PBEsol predicts that a neutral Mo vacancy in a sheet of MoW2S6 (36-atom cell) has an ionization potential of 5.59 eV.
PBE gives a manganese-for-lithium substitution in rock-salt lithium bromide (Fm$\bar{3}$m) (3.7% Mn) a lattice constant a of 5.522 Å, a mean distance from the doped site to its 6 nearest neighbours of 2.761 Å and a change in volume per atom of 0.528 %.
PET-OMAD-S (machine-learned potential) predicts that the (001) surface of Hf2TiN3 (I4/mmm) (20.2 Å film) has a surface energy of 1.15 J/m².
PBE predicts that GeSiN2S (Cm) has a hole mass (harmonic mean over directions) of 1.516 m_e.
MACE-MPA-0 (machine-learned potential) gives hexagonal HfNb$_{5}$N$_{6}$ (P$\bar{6}$m2) a bulk modulus of 343 GPa.
PBE+D3(BJ) gives a neutral bismuth antisite on the antimony site (site 3 of 3) in triclinic BiSbTe$_{3}$ (P1) (30-atom cell, from the pure elements) a defect formation energy of -0.26 eV.
r2SCAN predicts that tetragonal diiron arsenide(001) (P4/nmm) (17.3 Å film) (remark: doubtful) has a work function of 4.17 eV.
PBE predicts that monoclinic OsRuP$_{4}$ (P2$_{1}$/c) has a bulk modulus of 198 GPa.
SevenNet-l3i5+D3(BJ) (machine-learned potential) gives a neutral magnesium antisite on the cadmium site in tetragonal Mg$_{2}$CdZnO$_{4}$ (P4/mmm) (32-atom cell, from the pure elements) a defect formation energy of -4.60 eV.
r2SCAN gives titania-II(001) (4.9 Å film) a computed band gap of 2.83 eV. As measured, TiO2 (Pbcn) has an optical gap of 3.18 eV (nanostructure, roughly, taken as an indirect gap, at an unstated temperature, by EELS and diffuse reflectance, on a nanocrystalline powder).
PBE gives a neutral nitrogen-site vacancy (next to 2 Al and 4 Sc) in tetragonal ScAlN$_{2}$ (P4/mmm) (32-atom cell, from the pure elements) (remark: doubtful: it includes the strain energy of another functional's geometry) a defect formation energy of 3.40 eV.
rev-vdW-DF2 gives GaAlO3 (R3m) a volume of 10.3 Å³ per atom.
SevenNet-l3i5 (machine-learned potential) predicts that MnCuZn2 (P4/mmm) has an energy of formation of -0.02 eV per atom.
PBEsol predicts that a carbon-for-nitrogen substitution in delta-titanium mononitride (1 in 16) has a substitution energy of 1.89 eV.
optB88-vdW predicts that hexagonal GaSc$_{5}$N$_{6}$ (P$\bar{6}$m2) has a computed widest gap near the Fermi level of 1.025 eV and a computed gap between filled and empty levels of 1.025 eV.
PBE gives monoclinic hafnium titanate(001) (P2/c) (5.1 Å film) a mean distance to the nearest neighbour of 1.923 Å, a distance between the film's outermost nuclei of 3.585 Å and a shortest distance between two atoms of 1.814 Å.